PBEsol predicts that ordered Hf0.5Zr0.5Ag4 (C2/m) has a Debye temperature derived from elastic moduli of 237.9 K. PET-OMAD-S+D3(BJ) (machine-learned potential) gives C3H9ISn (P21/m) a V/N of 12.2 Å3/atom. PET-MAD-S 1.6 (machine-learned potential) predicts that SrCa3Ir2Ag2N2 (Pmma) has an arithmetic mean of the Voigt and Reuss shear moduli of 36.50 GPa, an isotropic Young's modulus in the Voigt–Reuss–Hill (VRH) scheme of 94.24 GPa, a largest normal-mode wavenumber at the simulation cell's Brillouin-zone center of 808.5 cm^-1, an energy difference ΔE with respect to the Fmmm ordered configuration of -3.836 meV per atom, a polycrystalline Poisson's ratio ν (Hill average) of 0.291 and a longitudinal wave speed cL in a polycrystal of 4.275 km s⁻¹. r2SCAN gives C8H32B6CrO2 (P21/c) (remark: not the ground state; doubtful: the run may have ended in a false, metastable or unconverged electronic or spin state) a largest single-site spin moment (m_max) of 1.989 μB. r2SCAN predicts that Cs2NaSbO4 (I-4) has a V/N of 21.7 Å3/atom. MEAM (force field) gives ω-titanium (+1.2% shear, axes [11-20] and [1-100]) a strain energy of 0.314 meV per atom and a shearing stress of 0.472 GPa. HSE06 predicts that Mn4P3 (C2/m) (on the lattice of Mn4As3) has a calculated bandgap of 0.00 eV. HSE06 predicts that beta-TaNO (P21/c) (at 5 GPa) has a V/N of 10.4 Å3/atom. Measurements on TaNO (P21/c) at ambient pressure find a volume of 10.76 Å³/atom (diffraction).